First-principles data

## ZrPtSi in Pnma, +2% uniaxial strain along [001]
r2SCAN+SOC results
volume: 16.5 Å³ per atom
experimental value: unstrained ZrPtSi (Pnma): volume 16.17 Å³/atom (295 K, diffraction)

## Fe3Sn2 in R-3m, rhombohedral, -1.5% biaxial strain in the (0001) plane
MACE-MPA-0 (machine-learned potential) results
volume: 15.9 Å³ per atom

## TiW2NiSi4 in Pm, monoclinic, +2.4% uniaxial strain along [010]
r2SCAN+rVV10 results
volume: 13.6 Å³ per atom

## AlGa4NP4 in R3m, rhombohedral, -3% biaxial strain in the (0001) plane
GFN1-xTB (tight binding) results
volume: 19.6 Å³ per atom

## YScTa2O8 in I-4, tetragonal
HSE results
volume: 11.6 Å³ per atom

## VFe2C in Pna2_1, orthorhombic, -0.75% uniaxial strain along [100]
GGA-PBEsol results
volume: 9.2 Å³ per atom

## C9H5F3MoO3 in P1, at 2 GPa
r2SCAN+D3(BJ) results
volume: 10.5 Å³ per atom
experimental value: C9H5F3MoO3 (P1) at ambient pressure: volume 12.06 Å³/atom (123 K, diffraction)

## BaLaBS4 in C2/m
PET-MAD-S 1.6+D3(BJ) (machine-learned potential) results
volume: 24.1 Å³ per atom

## cubic double perovskite BYNO, +0.8% biaxial strain in the (001) plane
r²SCAN results
volume: 15.3 Å³ per atom
experimental value: unstrained Ba2YNbO6 (Fm-3m): volume 14.99 Å³/atom (diffraction)

## MgTi2Pt9 in P4/mmm, tetragonal
HISS results
volume: 14.8 Å³ per atom

## ordered Hf0.25Zr0.5Ti0.25O2 in C222, orthorhombic, -1.5% biaxial strain in the (010) plane
MACE-MPA-0 (machine-learned potential) results
volume: 13.9 Å³ per atom

## IrSeBr in Pmmn
HSE06+D3(BJ) results
volume: 22.1 Å³ per atom